formula  symmetry  experiment  functional  remark  V/N [Å^3/atom]
B2 MnRh  -  volume 14.20 Å³/atom (diffraction)  r²SCAN  -  13.8
TaNi2Al  Fm-3m  -  LAK  -  13.5
RbLiS  P4/nmm  volume 23.67 Å³/atom (diffraction)  r²SCAN  -  23.5
In4Al2AsP5  P3m1  -  PBEsol  -  24.1
Cu2CdSnS2Se2  C2  -  PET-OMAD-S (machine-learned potential)  -  22.3
Zr4ZnAg3In4  Imm2  -  PET-MAD-S 1.6 (machine-learned potential)  -  20.1
Hg5SSe4  R3m  -  PBEsol  -  28.1
CaRhGeSi2  I4mm  -  AM05  -  17.6
K2ZnSe2  Ibam  -  PBEsol  -  28.7
Ta2AgPt5  P4/mmm  -  BEEF-vdW  -  16.2
Pt2Te2SeS  Pm  -  PBEsol  doubtful: it relaxed to a cell whose proportions differ from the given one's by over 8%  21.1
WRuCu2  I-4m2  -  HSE06  -  13.1
MgHg3Te4  P-4m2  -  PBEsol  -  34.2
Ga2AlPAs2  Cm  -  r²SCAN  -  21.9
Sc2TaAsO8  Cmmm  -  HISS  -  11.0
TiNbWRu  Pmmm  -  MACE-MPA-0 (machine-learned potential)  -  15.9